{"compound": "CdSeSnTe", "space_group": "P4/mmm", "method": "OFR2", "average DOS within approximately ±0.2 eV of the Fermi level [states/eV per atom]": 0.169, "Fermi velocity averaged over the Fermi surface [10⁵ m/s]": 7.622}
{"compound": "AsBaClPb", "space_group": "Pmm2", "method": "r2SCAN+rVV10", "volume [A^3/atom]": 32.4}
{"compound": "CrKLiO4", "space_group": "I-4", "method": "MGGAC", "remark": "doubtful", "harmonic average of the effective mass of holes over crystal directions [m_0]": 6.045}
{"compound": "SSeZr", "space_group": "P-4m2", "method": "HSE06 hybrid DFT", "calculated electronic band gap [eV]": 0.77, "experiment": "SSeZr (P-3m1): band gap = 1.46 eV (single crystal, n-type, approximate)"}
{"compound": "Au2CdGeTe4", "space_group": "I-42m", "method": "HSE06 hybrid DFT", "remark": "doubtful: it includes the strain energy of another functional's geometry", "enthalpy of formation [eV atom⁻¹]": -0.20}
{"compound": "CdMnSi", "space_group": "P4/nmm", "method": "DFT (PBEsol)", "remark": "not the ground state", "S-wave velocity of the polycrystalline material [km/s]": 2.561, "θ_D from elastic constants [K]": 344.6}
{"compound": "InGa4P2As3", "space_group": "Imm2", "method": "MN12-SX", "calculated electronic band gap [eV]": 1.19}
{"compound": "MgCdCoAs2O8", "space_group": "P1", "system": "+0.8% biaxial strain in the (001) plane", "method": "DFT (PBEsol)", "calculated electronic band gap [eV]": 0.34}
{"compound": "SrCuSF", "space_group": "P4/nmm", "method": "r2SCAN+D3(BJ)", "calculated electronic band gap [eV]": 2.16, "experiment": "band gap = 3.1 eV"}
{"compound": "LaN2", "space_group": "Fm-3m", "method": "PET-OMat-S (machine-learned potential)", "enthalpy of formation [eV atom⁻¹]": 0.25}
{"compound": "In8IrLa2", "space_group": "P4/mmm", "system": "+2% uniaxial strain along [110]", "method": "r2SCAN meta-GGA", "a [Å]": 4.765, "c [Å]": 12.37, "mass per unit volume [g/cm³]": 8.214, "mean distance to the closest neighbouring atom [Å]": 3.082, "minimum first-shell distance around In [Å]": 2.794, "longest In–X distance (X = first-shell neighbor) [Å]": 3.413, "experiment": "unstrained In8IrLa2 (P4/mmm): a = 4.706, c = 12.312 Å (293 K, diffraction)"}
{"compound": "AgIr2PtW4", "space_group": "Pmm2", "system": "-1% biaxial strain in the (001) plane", "method": "r2SCAN meta-GGA", "longest Ir–X distance (X = first-shell neighbor) [Å]": 2.876, "relative change in the (001) interplanar spacing [%]": 0.757}